Simulation summary

| Compound | Space group | experiment | Functional | Result |
|---|---|---|---|---|
| HgKP | P63/mmc | - | GGA-PBE | average volume per atom 28.9 Å³/atom |
| LiCuIn2Te4 | I-4 | - | r²SCAN+rVV10 | calculated E_gap 1.05 eV |
| half-Heusler LiMgSb | F-43m | - | r2SCAN meta-GGA | average volume per atom 24.3 Å³/atom |
| Al2ZnTe4 | Pc | - | r2SCAN meta-GGA | calculated E_gap 2.17 eV |
| Sc2Ti2B5C | P-3m1 | - | GGA-PBEsol | heat of formation -0.92 eV per atom |
| EuAgP | P63/mmc | - | r2SCAN meta-GGA | net magnetization 2.33 μ_B/atom |
| K4Os2TaNbO12 | I41/amd | - | r²SCAN+rVV10 | average volume per atom 12.2 Å³/atom |
| SnNbTi2 | P42/mmc | - | GGA-PBE | calculated density 6.96 g/cm³; E_compound − E_competing phases 19 meV atom⁻¹; cohesive energy Ec 5.42 eV per atom; density of states at the Fermi energy 1.64 per eV per atom |
| Cd2K2BP3 | Cmcm | - | r2SCAN meta-GGA | bulk modulus 35 GPa |
| NaSi2O5H | P1 | - | r2SCAN meta-GGA | calculated density 2.25 g/cm³; cohesive energy Ec 5.49 eV per atom |
| CuHgO2 | C2/m | - | r²SCAN+rVV10 | calculated E_gap 0.91 eV |
| RbCH4(HF2) | Imm2 | - | HSE06 hybrid DFT | calculated direct gap Eg^dir 8.59 eV |
| Ni4Zr3Sb2As2 | I-42m | - | HSE06 hybrid DFT | calculated direct gap Eg^dir 1.36 eV |
| FeLiSe2 | R3m | - | HSE06 hybrid DFT | calculated direct gap Eg^dir 1.54 eV |
| PbEu2 | Pnma | - | r2SCAN meta-GGA | heat of formation -0.69 eV per atom |
| InNi2Li | Fm-3m | - | r2SCAN meta-GGA | calculated density 7.51 g/cm³; E_compound − E_competing phases 84 meV atom⁻¹; cohesive energy Ec 3.43 eV per atom; density of states at the Fermi energy 0.34 per eV per atom |
| MnLiO4 | Cmcm | - | r²SCAN+U | net magnetization 0.00 μ_B/atom |
| Nowotny phase Mo5Si3C | - | - | GGA-PBE | heat of formation -0.32 eV per atom |
| OsCrCa2O6 | P21/m | - | r²SCAN linear response | linear-response magnon bandwidth W 106 meV; Curie-Weiss temperature from linear response -515 K; linear-response magnon speed 36.1 km/s |
| romarchite (SnO) | - | band gap = 0.7 eV (indirect, optical absorption) | HSE06 hybrid DFT | calculated E_gap 0.44 eV |
| UO2 | Pnma | UO2 (Fm-3m): volume = 13.63 Å³/atom (diffraction) | r²SCAN+U | average volume per atom 12.7 Å³/atom |
| Fe3K4Cl12 | I4/m | - | r²SCAN+U+rVV10 | calculated density 2.65 g/cm³ |
| Cd2CaAs2 | P-3m1 | - | HSE06 with spin-orbit coupling | calculated E_gap 0.96 eV |
| BeB2C2 | P-4m2 | - | GGA-PBE | heat of formation 0.05 eV per atom |